Computed values

Task: estimate the r²SCAN+D3(BJ) result for a sheet of Hf4PtS10 (C2/m) (1 layer).
Answer: cleavage energy Ecl 0.33 J/m^2

When BiSCl (Pnma) is measured, the volume is 25.33 Å³/atom (diffraction).
Task: estimate the r²SCAN+D3(BJ) result for demicheleite-(Cl) (bismuth thiochloride).
Answer: V/N 25.7 Å^3/atom

Q: What does GGA-PBEsol give for the (001) surface of ZrCo4Ge6 (I-42m) (8.5 Å film)?
A: The specific surface energy is 1.45 J/m^2.

Q: What does r²SCAN+D3(BJ)-ATM give for P substituting for O in ferroelectric LiTaO3 (R3c) (1 in 24)?
A: The energy of substitution is 7.90 eV.

Q: What does GGA-PBEsol give for TlIn4I5 (C2/m)?
A: The calculated largest energy gap near the Fermi level is 0.966 eV and the calculated occupied-unoccupied gap is 0.966 eV.

Task: estimate the r²SCAN+SOC result for a (100) slab of W6Mo (Fmmm) (t_film = 7.9 Å).
Answer: WF 4.31 eV

Q: What does SevenNet-0 (machine-learned potential) give for a (010) slab of CdHg2Zn2Te5 (R3m) (t_film = 4.5 Å)?
A: The specific surface energy is 0.09 J/m^2.

Task: estimate the DFT-LDA result for Ti2Se (C2/m) (remark: doubtful: it includes the strain energy of another functional's geometry).
Answer: heat of formation -0.85 eV/atom

Q: What does r²SCAN give for a (001) slab of WPd4 (I4/m) (t_film = 3.8 Å)?
A: The average DOS within approximately ±0.2 eV of the Fermi level is 1.028 states/eV per atom.

Q: What does SevenNet-l3i5 (machine-learned potential) give for a Sn dopant on a Ge site in BaInAuGe2 (I4mm) (1-in-10 replacement)?
A: The energy of substitution is -0.14 eV.

Q: What does r²SCAN+SOC give for PtAg3 (I4/mmm)?
A: The V/N is 16.6 Å^3/atom.

Task: estimate the r²SCAN result for PtSi2 (Pnnm).
Answer: calculated band gap 0.00 eV

Task: estimate the HSE result for a neutral Au vacancy in Rb4AuBr3 (Cmmm) (32-atom cell).
Answer: calculated largest energy gap near the Fermi level 3.027 eV, calculated occupied-unoccupied gap 0.589 eV, cell spin magnetic moment 1 μ_B and largest local magnetic moment (spin contribution) 0.021 μ_B

Q: What does SCAN+rVV10 give for a neutral vacancy on the La sublattice in LaZrGe (P4/nmm) (relative to the pure elements, supercell of 24 atoms) (remark: doubtful: it includes the strain energy of another functional's geometry)?
A: The energy of formation is 3.12 eV.

Task: estimate the HSE result for a neutral Ar interstitial in CaMgIn (P31m) (27-atom cell).
Answer: average DOS within approximately ±0.4 eV of the Fermi level 0.400 states/eV per atom

Task: estimate the GGA-PBEsol result for Fe6Co2PdNi3 (P2/m).
Answer: a-axis lattice constant 5.021 Å, unit cell dimension b 3.557 Å and lattice parameter c 7.896 Å